{"formula": "tetragonal YLuP2O8", "sg": "I-4m2", "xc": "HSE06@PBE", "computed band gap [eV]": 8.04}
{"formula": "sphalerite ZnSe", "case": "-2% uniaxial strain parallel to [001]", "xc": "LDA", "computed band gap [eV]": 1.05, "experimental value": "unstrained ZnSe (F-43m): band gap 2.6 eV (300 K)"}
{"formula": "trigonal Al2PAs", "sg": "P3m1", "case": "+1.2% equibiaxial strain in (11-20)", "xc": "GW (G0W0 from PBE)", "computed band gap [eV]": 2.24}
{"formula": "trigonal Ag3In", "sg": "P-3m1", "xc": "PBE", "computed band gap [eV]": 0.00}
{"formula": "tetragonal ZrAu2", "sg": "I4/mmm", "xc": "PBE", "computed band gap [eV]": 0.00}
{"formula": "trigonal B2NP", "sg": "P3m1", "case": "P = 1.5 GPa", "xc": "rSCAN", "computed band gap [eV]": 0.69}
{"formula": "rock-salt CaS", "sg": "Fm-3m", "case": "+1.6% biaxial strain in the (001) plane", "xc": "PBE", "computed band gap [eV]": 2.33, "experimental value": "unstrained CaS (Fm-3m): band gap 4.41 eV"}
{"formula": "Cu2InAlO4", "sg": "R-3m", "xc": "LDA", "computed band gap [eV]": 0.63}
{"formula": "tetragonal CaPd2Ge2", "sg": "I4/mmm", "xc": "PBE", "computed band gap [eV]": 0.00, "experimental value": "band gap 0 eV (a metal, no gap)"}
{"formula": "cubic Ca3CdO4", "sg": "Pm-3m", "xc": "PBE+D3", "computed band gap [eV]": 1.26}
{"formula": "rock-salt SrSe", "sg": "Fm-3m", "case": "+0.75% uniaxial strain along [001]", "xc": "HSE06", "computed band gap [eV]": 3.03, "experimental value": "unstrained SrSe (NaCl structure, Fm-3m): band gap 3.81 eV (2 K, indirect, X-Gamma)"}
{"formula": "rock salt PbSe", "xc": "HSE06", "computed band gap [eV]": 0.71, "experimental value": "band gap 0.26 eV (halite, 298 K)"}
{"formula": "calcite-type GaBO3", "xc": "HSE06@PBE", "computed band gap [eV]": 6.04}
{"formula": "CaMg2", "sg": "P63/mmc", "xc": "revTPSS", "computed band gap [eV]": 0.00}
{"formula": "Rb2PtGe2", "sg": "P-3m1", "xc": "r2SCAN", "remark": "doubtful: the gap is so narrow that the bands may be crossed or inverted", "computed band gap [eV]": 0.07}
{"formula": "cubic Li2AuSn", "sg": "F-43m", "case": "P = 16 GPa", "xc": "WC", "computed band gap [eV]": 0.00}
{"formula": "half-Heusler LiZnAs", "sg": "F-43m", "case": "at 16 GPa", "xc": "HSE06@PBE", "computed band gap [eV]": 1.37, "experimental value": "LiZnAs (F-43m) at ambient pressure: band gap 1.51 eV"}
{"formula": "cubic TiPtSi", "sg": "F-43m", "xc": "HSE06", "computed band gap [eV]": 1.71}
{"formula": "hexagonal Ti3ZrN4", "sg": "P-6m2", "xc": "LDA", "computed band gap [eV]": 0.00}
{"formula": "chalcopyrite-type LiPN2", "case": "P = 10 GPa", "xc": "PBE0@PBE", "computed band gap [eV]": 5.73}
{"formula": "AlB2-type NbB2", "sg": "P6/mmm", "case": "+1% uniaxial strain along [11-20]", "xc": "PBE", "computed band gap [eV]": 0.00, "experimental value": "unstrained NbB2 (AlB2 type, P6/mmm): band gap 0 eV (a metal, no gap)"}
{"formula": "chalcopyrite NaPN2", "xc": "GW (G0W0 from PBE)", "computed band gap [eV]": 6.46}
{"formula": "ZrPtGe", "sg": "F-43m", "case": "-2% biaxial strain in the (111) plane", "xc": "GW (G0W0 from PBE)", "computed band gap [eV]": 1.43}
{"formula": "trigonal B3As2Sb", "sg": "P3m1", "xc": "HSE06", "computed band gap [eV]": 1.33}
{"formula": "rock salt HfC", "case": "-1% equibiaxial strain in (001)", "xc": "r2SCAN", "computed band gap [eV]": 0.00}
{"formula": "c-BN", "case": "(111) biaxial strain, ε∥ = +1%, ε⊥ = 0", "xc": "HSE06@PBE", "computed band gap [eV]": 5.81, "experimental value": "unstrained BN (cubic, F-43m): band gap 6.2 eV (indirect)"}
{"formula": "trigonal CaZn2Sb2", "sg": "P-3m1", "case": "-1% equibiaxial strain in (0001)", "xc": "PBE", "computed band gap [eV]": 0.00, "experimental value": "unstrained CaZn2Sb2 (P-3m1): band gap 0.26 eV (polycrystal, thermal gap from the Seebeck maximum)"}
{"formula": "trigonal BeHgZnTe3", "sg": "P3m1", "xc": "HSE06@PBE", "computed band gap [eV]": 1.39}
{"formula": "half-Heusler TaRuSb", "xc": "LDA", "computed band gap [eV]": 0.57}
{"formula": "trigonal SrZn2Sb2", "sg": "P-3m1", "case": "with the lattice vectors of CaZn2Sb2", "xc": "PBE+D3(BJ)", "computed band gap [eV]": 0.00, "experimental value": "unstrained SrZn2Sb2 (P-3m1): band gap 0.27 eV (polycrystal, thermal gap from the Seebeck maximum)"}
{"formula": "cubic K3Sb", "sg": "Fm-3m", "xc": "HSE06", "computed band gap [eV]": 1.36, "experimental value": "band gap 1.4 eV (cubic, p-type)"}
{"formula": "cubic InP", "sg": "F-43m", "case": "+2% uniaxial strain parallel to [111]", "xc": "GW (G0W0 from PBE)", "computed band gap [eV]": 1.05, "experimental value": "unstrained InP (sphalerite, F-43m): band gap 1.35 eV (at Γ)"}